{"formula": "PbF2", "sg": "Fm-3m", "lab value": "highest zone-centre phonon 257 cm⁻¹ (300 K, Raman scattering)", "xc": "PW91", "remark": "without LO-TO splitting", "highest-frequency Γ mode without LO–TO splitting [1/cm]": 239}